Simulation summary

| crystal | space group | system | theory | remark | result | expt. |
|---|---|---|---|---|---|---|
| SbScSe2Te | - | 2D form | PBEsol | - | unit cell dimension a 3.994 angstrom; mean nearest-neighbour (NN) spacing 2.784 angstrom; thickness between the outermost atoms 6.615 angstrom | - |
| As4BGa3 | R3m | with the lattice vectors of In3BAs4 | PBEsol | doubtful | DOS near EF (about ±0.2 eV) 0.026 states/eV per atom | - |
| FeNi | R-3m | - | LDA | - | net magnetization 1.44 μB/atom | Fe0.5Ni0.5 (alloy, Fm-3m): saturation moment per atom = 1.65 μB (magnetisation) |
| AlGa2In3P6 | P31m | (0001) biaxial strain, ε = +1% | PBEsol | - | ε⊥ (normal to the (0001) plane) -0.486 % | - |
| carobbiite (potassium fluoride) | - | - | PBE | - | mean clamped-ion dielectric constant 1.965; orientationally averaged refractive index in the long-wavelength limit 1.402; optical anisotropy Δn (ne − no) 0.000 | electronic permittivity = 1.84 (rocksalt, long-wavelength electronic), refractive index = 1.3629 (rock-salt, at 589 nm) |
| A15 IrTi3 | - | - | LAK | - | atomic volume 16.1 Å³ per atom | volume = 15.64 Å³/atom (diffraction) |
| BiGeInS4 | - | 2D form | PBE | - | CBM effective mass 0.19 m_e | - |
| O5Rb2Sn2 | P4/mmm | - | optB88-vdW | without LO-TO splitting | highest phonon wavenumber at q = 0 (without LO–TO splitting) 643 cm-1 | - |
| C4Si3Zr | Pm | under an applied pressure of 3 GPa | GFN1-xTB (tight binding) | doubtful: it relaxed to a cell whose proportions differ from the given one's by over 8% | computed band gap 0.00 eV | - |
| Ga4P3As | P-4m2 | - | GW (G0W0@PBEsol) | - | computed direct gap Eg,dir 1.876 eV | - |
| CdZnS2 | Ima2 | - | Stillinger-Weber (force field) | - | atomic volume 22.2 Å³ per atom | - |
| tetragonal rutile tin dioxide | - | - | PBE | - | formation energy from the elements -1.61 eV atom⁻¹ | formation enthalpy = -577.6 kJ/mol, or -1.995 eV/atom (298 K) |